{"formula": "Ti2CO2", "sg": "I-4m2", "case": "at 2 GPa", "xc": "DFT (LDA)", "remark": "doubtful: it relaxed to a cell whose proportions differ from the given one's by over 8%", "calculated band gap [eV]": 0.61}
{"formula": "V2WS6", "case": "atomically thin sheet", "xc": "revPBE", "density of states within about 0.2 eV of the Fermi level [states/eV per atom]": 0.478, "spin polarisation near the Fermi level [%]": 8.45, "largest spin moment on one atom [μB]": 0.489}
{"formula": "PbGe3", "sg": "P3m1", "xc": "DFT (r2SCAN)", "density [g/cm³]": 6.508, "mean distance to the nearest neighbour [Å]": 2.538, "lattice constant a [Å]": 4.220, "lattice constant c [Å]": 7.033, "mean distance from the Pb site to its 4 nearest neighbours [Å]": 2.679}
{"formula": "cubic magnesium stannide", "xc": "DFT-PBEsol", "remark": "without LO-TO splitting", "highest zone-center phonon [cm⁻¹]": 217, "experiment": "highest zone-centre phonon 221 cm⁻¹ (antifluorite, ceramic, 300 K, Raman spectroscopy)"}
{"formula": "Al3In3Zr2", "sg": "P-4m2", "case": "under uniaxial strain of +3% in the [001] direction", "xc": "DFT-PBE", "mean transverse strain [%]": -1.125}
{"formula": "TaNb2VO10", "sg": "Pm", "xc": "r2SCAN+D3(BJ)", "shortest distance from Ta to its first shell of neighbours [Å]": 1.809, "longest distance from Ta to its first shell of neighbours [Å]": 2.165}
{"formula": "Ni4Pt3PdSi8", "sg": "Pm", "xc": "DFT (LDA)", "remark": "doubtful: it includes the strain energy of another functional's geometry", "formation energy [eV per atom]": -0.63}
{"formula": "ZnSn2CuO4", "sg": "P4/nmm", "xc": "r2SCAN+D3(BJ)", "remark": "doubtful", "magnetic moment [μB per atom]": 0.04}